1. Ba3N2 (R-3m): rev-vdW-DF2 magnetic moment per atom 0.00 μ_B/atom
2. RbScO<sub>2</sub> (#166): DFT (PBE) formation energy -2.64 eV/atom
3. Be<sub>5</sub>B<sub>7</sub> (#215): DFT (PBE) calculated electronic band gap 0.00 eV
4. UIr<sub>3</sub>B<sub>2</sub> (#191): DFT (PBE) volume 13.6 Å^3/atom; vs measured: volume 13.24 Å³/atom (diffraction)
5. LiFe<sub>6</sub>PdN<sub>2</sub> (#131): DFT (r2SCAN) magnetic moment per atom 1.69 μ_B/atom
6. CaBi<sub>2</sub>Cl<sub>2</sub> (#166): r2SCAN+rVV10 D<sub>calc</sub> 5.36 g/cc, atomisation energy per atom 3.60 eV/atom
7. Mn5As2Se2 (P-4m2): DFT (r2SCAN) (remark: the magnetic order is undecided) highest magnetic moment on any atom 4.26 μB, μ<sub>0M</sub> 0.00 T, energy of the lowest non-ferromagnetic order relative to the ferromagnetic state -411.8 meV per magnetic atom
8. KCuO<sub>2</sub> (#63): hybrid DFT (HSE06) calculated lowest direct bandgap 3.40 eV, D<sub>calc</sub> 3.18 g/cc
9. BaSr3Mn4O12 (P-6m2): r2SCAN+U highest magnetic moment on any atom 2.54 μB, μ<sub>0M</sub> 0.00 T, energy of the lowest non-ferromagnetic order relative to the ferromagnetic state -67 meV per magnetic atom
10. hexagonal CsNiF<sub>3</sub> (#194): r2SCAN+U D<sub>calc</sub> 4.69 g/cc
11. SrMn<sub>2</sub>O<sub>4</sub> (#20): r2SCAN+U+rVV10 D<sub>calc</sub> 5.32 g/cc, energy relative to the most stable decomposition products 38 meV atom⁻¹
12. Li2Mn2Tl13O3 (C2/m): DFT (r2SCAN) highest magnetic moment on any atom 4.10 μB, μ<sub>0M</sub> 0.00 T, spin polarization ratio at the Fermi energy (absolute value) 0.0 %, energy of the lowest non-ferromagnetic order relative to the ferromagnetic state -23 meV per magnetic atom
13. BiS (#12): r2SCAN+rVV10 volume 27.4 Å^3/atom
14. K<sub>2</sub>Li<sub>3</sub>I<sub>5</sub> (#71): r2SCAN+rVV10 volume 34.6 Å^3/atom
15. ZnBePN3 (Cc): DFT (r2SCAN) D<sub>calc</sub> 4.52 g/cc, energy relative to the most stable decomposition products 13 meV atom⁻¹, atomisation energy per atom 4.68 eV/atom
16. La<sub>2</sub>AuO<sub>2</sub>F<sub>3</sub> (#12): hybrid DFT (HSE06) magnetic moment per atom 0.00 μ_B/atom